## SnSi4C5 (R3m), -1.5% biaxial strain in the (0001) plane
LDA results
V/N: 10.8 A^3/atom

## CuMnO3 (R-3, No. 148)
r²SCAN results
highest spin moment of any atom: 3.070 Bohr magnetons

## KScSiO4 (P63)
SCAN results
me*: 0.55 m_e

## CNNb2 (R-3m, No. 166), -1.5% (0001) biaxial strain
PBEsol results
V/N: 10.6 A^3/atom

## Al8As4NP3 (R3m, No. 160)
GFN1-xTB (tight binding) results
C44: 26.49 GPa
Poisson's ratio (Voigt–Reuss–Hill average): 0.309
Vickers hardness predicted by an empirical model: 4.550 GPa
longitudinal sound velocity vl (polycrystalline): 5.846 km/s
aggregate shear-wave velocity VS: 3.075 km/s
elastic-constant Debye temperature TD: 375.4 K

## ordered Ga0.2Al0.8P0.2As0.8 (R3m, No. 160)
PET-OMat-S+D3(BJ) (machine-learned potential) results
softest optical mode frequency at q = 0 (negative if unstable): 47.52 cm-1

## zinc aluminate (Fd-3m, No. 227), at the lattice parameters of CdAl2O4
PBEsol results
average nearest-neighbour interatomic distance: 1.988 Å
mean distance d_avg of the 4 nearest atoms from the Zn site: 2.038 Å

## ordered Hf0.5Zr0.5N (P-6m2, No. 187)
PBEsol results
remark: doubtful
density of states at the Fermi level: 0.286 states/eV per atom
⟨vF⟩: 4.664 10⁵ m/s

## ordered Sn0.1Ge0.9 (Cm, No. 8)
PET-OMAD-S (machine-learned potential) results
V/N: 23.9 A^3/atom

## ordered PbS0.5Se0.5, nanosheet
r²SCAN results
remark: doubtful
ionization potential (IP): 4.38 eV

## double perovskite cesium silver indium bromide
PBE+D3 results
remark: doubtful: the gap is so narrow that the bands may be crossed or inverted
calculated bandgap energy: 0.13 eV
measured: optical gap 2.36 eV (powder, diffuse reflectance)

## As2B5P2Sb (Imm2, No. 44)
SCAN results
calculated minimum direct band gap: 0.623 eV